Computed values

According to r²SCAN, the (411) surface of RePt8 (I4/mmm) has a surface formation energy of 1.89 J/m².
According to an estimate of Ce³⁺'s light (PBEsol ΔSCF and a learned potential's force constants, scaled to measurement), CaSbF5 (Cc) has an estimated Eem (Ce³⁺, 5d→4f) of 3.90 eV.
At the r2SCAN+rVV10 level, Cs2Bi4Se7 (P21/m) shows a ΔHf of -0.76 eV/atom.
At the r2SCAN+rVV10 level, the (20-21) facet of Zr2AlN MAX phase shows a surface formation energy of 1.96 J/m².
According to r²SCAN, FeSi-type OsSi (P213) has a ΔHf of -0.37 eV/atom. Experimentally, OsSi (P213) has a formation enthalpy of -65.2 kJ/mol (298 K).
According to r2SCAN+rVV10, Ti11O18 (P1, #1) (remark: the magnetic order is undecided) has a net magnetic moment μ of 0.01 Bohr magnetons per atom.
At the r²SCAN level, the (10-1) facet of double perovskite Ca2InTaO6 shows a VBM depth below vacuum of 6.00 eV.
At the r²SCAN level, Ag2HgSnTe3S (P1, #1) shows an electronic dielectric permittivity εel (r2SCAN meta-GGA) of 11.54.
According to r²SCAN, the (11-23) surface of Pr2Rh3Ge (R-3m) has an E_vac − EF of 3.22 eV.
According to r²SCAN, Sc3AgS (Pnma, #62) has a ΔHf of -0.95 eV/atom.
At the r²SCAN level, Ti3VN4 (Pm-3m, #221) shows a bulk modulus B0 of 289 GPa.
At the r2SCAN+rVV10 level, La2IrGa (P2_1/m, #11) shows a volume per atom of 25.8 Å^3/atom.
At the r²SCAN level, CrFe3As4 (Pm, #6) shows a largest local moment of 2.58 μB, a μ0M of 0.00 T, a spin polarization ratio at the Fermi energy (absolute value) of 0.00 % and a lowest energy among non-FM spin configurations, referenced to FM of -41 meV per magnetic atom.
According to r2SCAN, against HSE06's band edges, Cu replacing Zn in MgZn7O8 (P3m1, #156) has a donor transition level below the conduction band minimum of 1.85 eV, an acceptor ionization energy of 2.67 eV and a depth ΔE of the deepest defect level from the closer of Ec and Ev of 0.97 eV.
According to r²SCAN, Ba2CuO2Br (R-3m, #166) has a net magnetic moment μ of 0.00 Bohr magnetons per atom.
At the the study of a defect (r2SCAN, against HSE06's band edges) level, a native O interstitial in LuTaO4 (lutetium orthotantalate) (P2/c, #13) shows a defect formation energy at mid-gap under the most favorable growth conditions of 2.08 eV and a formation energy of the interstitial with the Fermi level at midgap, referenced to the pure element of 0.98 eV.
At the r²SCAN level, KCd4As3 (R-3m, #166) shows a density ρ of 5.61 g/cc, a decomposition energy (negative if stable) of -26 meV per atom, an atomisation energy per atom of 2.07 eV/atom and a D(EF) of 0.01 per eV per atom.
At the r2SCAN+rVV10, against HSE06's band edges level, Sb on Sn's site in Ag2CdSnSe2S2 (C2) shows a donor transition level below the conduction band minimum of 0.30 eV, an acceptor ionization energy of 0.99 eV, a depth ΔE of the deepest defect level from the closer of Ec and Ev of 0.30 eV, a defect emission peak energy of 0.42 eV and a classical capture barrier of 0.14 eV.
At the r2SCAN+rVV10 level, the (123) facet of Ag2BeSnS4 (I-4, #82) (remark: may be polar) shows a surface formation energy of 0.68 J/m².
According to an optimally tuned hybrid (PBE-based), chalcopyrite MgSiP2 (I-42d) has a calculated band gap indirectness (E_dir − Eg) from the optimally tuned hybrid of 0.00 eV, a tuned short-range Fock exchange fraction α of 25.5 % and a spread of the WF selected for tuning of 2.93 Å².
According to r²SCAN, the (321) surface of NdZn3V4O12 (Im-3) (remark: perhaps lowered by a distortion) has a surface formation energy of 1.30 J/m².
According to r2SCAN+rVV10, Hg7Cd24RhTe32 (P-43m, #215) has a volume per atom of 34.4 Å^3/atom.
At the r2SCAN+rVV10 level, Y3MgIn2 (Cmmm, #65) shows a modulus of rigidity (G) of 33 GPa and a Young's modulus E of 84 GPa.
At the r²SCAN level, Lu2Ni2GaGe3 (Amm2, #38) shows a volume per atom of 16.9 Å^3/atom.